First-principles data

formula & space group & system & method & remark & result & measured \\
\hline
CrGa$_2$ & P6/mmm & - & PBEsol+DMFT & - & theoretical bandgap 0.00 eV & - \\
CuAlSTe & I2$_1$2$_1$2$_1$ & - & PET-MAD-S 1.6 (machine-learned potential) & - & K$_0$ 65 GPa & - \\
NaCl-type SiTe & - & - & RPA@r2SCAN & - & E$_f$ 0.26 eV/atom & - \\
Ag$_2$CdSnS$_4$ & Pm & - & r²SCAN & - & average nearest-neighbor distance around S (CN = 4) 2.531 Å & - \\
YAgSeTe & R-3m & - & rMS-RPBEl & - & harmonic average of the effective mass of holes over crystal directions 0.740 m₀ & - \\
LuSc$_2$InGaN$_5$ & Imm2 & - & PBEsol & doubtful & harmonic average of the effective mass of holes over crystal directions 0.466 m₀ & - \\
Ba$_2$NiN$_2$ & Fmmm & - & SevenNet-l3i5 (machine-learned potential) & - & highest phonon frequency at q = 0 for the cell used in the calculation 552.4 cm^-1 & - \\
BaLaNi$_2$Bi$_2$ & P-3m1 & - & PBEsol+DMFT & - & max. long-lived d moment (PM state) 0.148 μB; largest instantaneous d-shell moment m$_{inst}$ 0.944 μB & - \\
RhNi$_2$Zn$_3$ & P4/mmm & - & LDA & - & E$_f$ -0.33 eV/atom & - \\
PbSi$_9$ & Imm2 & - & PBEsol & without LO-TO splitting & highest Γ-point phonon frequency 497 cm^-1 & - \\
Hf$_2$GaBi$_3$ & P-4m2 & at 3 GPa & r²SCAN & without LO-TO splitting & highest Γ-point phonon frequency 178 cm^-1 & - \\
Hf$_2$NS & P6$_3$/mmc & - & SevenNet-0 (machine-learned potential) & - & K$_0$ 162 GPa & - \\
Zn$_2$HgTe$_3$ & I2$_1$2$_1$2$_1$ & - & HISS & - & theoretical smallest direct gap 1.018 eV & - \\
Ag2CaPbBr6 & R3 & - & PBEsol & - & direction-averaged optical dielectric constant 4.824; n$_{avg}$ (long-wavelength limit, mean over directions) 2.196 & - \\
TiTa$_2$CN$_2$ & P-3m1 & - & PET-OMAD-S (machine-learned potential) & - & atomic volume 10.3 Å³ per atom & - \\
BaZnCd3 & I4mm & - & PBEsol & - & theoretical bandgap 0.00 eV & - \\
Ga$_2$Te$_5$ & I4/m & +2.4% shear strain between [001] and [110] & PBEsol & - & theoretical bandgap 0.76 eV & Ga2Te5 (I4/m): smallest direct gap 1.36 eV (film, optical absorption corrected for scattering) \\
LiSe & P-1 & - & LDA & - & atomic volume 19.7 Å³ per atom & - \\
AgMn$_2$GaSe$_4$ & I-42m & - & PBE0 & not the ground state & maximum spin magnetic moment on a single atom 4.577 μB & - \\
CsNa$_2$H$_3$ & Immm & - & RS-DDH+SOC & - & theoretical bandgap 5.13 eV & - \\
Ba$_2$CaSnTe$_4$ & P2/m & - & r²SCAN & - & E$_f$ -1.56 eV/atom & - \\
4H-ZnS & - & +2% uniaxial strain along [11-20] & LDA & - & strain energy 2.307 meV/atom; uniaxial stress (tension positive) 1.966 GPa & - \\
HfZrTa$_2$Si$_2$ & Cm & - & vdW-DF-cx & - & theoretical bandgap 0.00 eV & - \\
AgZn$_2$BO$_4$ & I-42m & - & r²SCAN & - & harmonic average of the effective mass of holes over crystal directions 1.443 m₀ & - \\